C5H6FN3O3 (P21/m): theory against experiment

### Volume
| source | value | notes |
|---|---|---|
| experiment | 9.76 Å³/atom | 150 K, diffraction |
| r2SCAN+rVV10 | 9.22 Å³/atom | calculated |